Computed values

At the DFT (r2SCAN) level, Pb7Bi4Se13 (C2/m) shows a calculated least direct gap of 0.88 eV. Experiment gives it a band gap of 0.29 eV (monoclinic).
According to an optimally tuned hybrid, alpha-MgH2 (P42/mnm) (on the r2SCAN structure) has a calculated least direct gap of 7.32 eV.
At the DD-RSH-CAM level, orthorhombic SnCu$_2$Tl$_2$S$_4$ (Ibam) (based on the r2SCAN crystal structure) shows a calculated least direct gap of 1.88 eV.
According to HLE17, β-germanium disulfide (P2$_1$/c) (geometry from r2SCAN plus rVV10 nonlocal correlation) has a calculated least direct gap of 2.78 eV.
At the hybrid DFT (HSE06) level, trigonal platinum diselenide (P$\bar{3}$m1) (remark: it relaxed far from the starting structure) shows a calculated least direct gap of 1.74 eV.
According to r²SCANh, monoclinic Pb$_2$NbO$_8$Se$_2$Cl (P2$_1$) has a calculated least direct gap of 3.64 eV.
At the TASK level, monoclinic Pb$_5$S$_2$I$_6$ (C2/m) (geometry from r2SCAN plus rVV10 nonlocal correlation) shows a calculated least direct gap of 2.84 eV. In experiments on it, the optical gap is 2.0 eV (single crystal, 298 K, approximate value, reflectance).
At the G0W0 from r²SCAN, plus r²SCAN's shift by spin-orbit coupling level, Sn2P2Se6 (P21/c) (on the r2SCAN+rVV10 structure) shows a calculated least direct gap of 2.09 eV. Measurements on Sn2P2Se6 (P21/c) find a band gap of 1.73 eV (single crystal).
At the DD-r²SCANH with spin-orbit coupling level, monoclinic V$_2$ZnBa$_2$O$_8$ (P2$_1$/c) (based on the r2SCAN crystal structure) shows a calculated least direct gap of 6.50 eV.
According to HISS, cubic barium stannate (based on the r2SCAN crystal structure) has a calculated least direct gap of 4.01 eV. In the lab, it shows a smallest direct gap of 3.5 eV (cubic perovskite, approximate).
According to DFT (r2SCAN), Ca2Mg5Si8O22(OH)2 (C2/m) has a calculated least direct gap of 5.79 eV.
According to r²SCANh, naquite (iron monosilicide) has a calculated least direct gap of 0.38 eV. As measured, FeSi (P213) has a smallest direct gap of 0.07 eV (cubic FeSi (B20), single crystal, 7 K, spectroscopic ellipsometry).